DFT results

* PdLaGeN (P4/nmm): r²SCAN cell volume per atom 17.6 Å3/atom
* AtBr2Cl (Cmc21): r2SCAN+D4 cell volume per atom 34.3 Å3/atom
* C6F8O4 (P-1), +1.5% uniaxial strain along [100]: r2SCAN+D3(BJ) cell volume per atom 12.0 Å3/atom
* WC-type molybdenum monocarbide: HSE06 cell volume per atom 10.1 Å3/atom
* Ru₆NbTi₅ (Immm): r2SCAN+SOC cell volume per atom 14.6 Å3/atom
* GaCuMg₄ (I422), at 4 GPa: GGA-PBEsol cell volume per atom 17.7 Å3/atom
* lead zirconate (PbZrO₃) (R3̄): mBEEF cell volume per atom 18.2 Å3/atom; vs experimental value: PbZrO3 (Pbam): volume = 14.25 Å³/atom (300 K, diffraction)
* Ag₆Ti₂HfMg₃ (Cmmm), -1% uniaxial strain along [100]: GGA-PBEsol cell volume per atom 17.5 Å3/atom
* Ni₃Pd₃Co (R3m): r²SCAN cell volume per atom 12.7 Å3/atom
* FeLaCN (P4/nmm), at 5 GPa: r²SCAN cell volume per atom 11.9 Å3/atom
* Sr8InN4 (R-3m): GGA-PBEsol cell volume per atom 30.3 Å3/atom
* Sr3MgO4 (Pm-3m): r2SCAN+SOC cell volume per atom 15.7 Å3/atom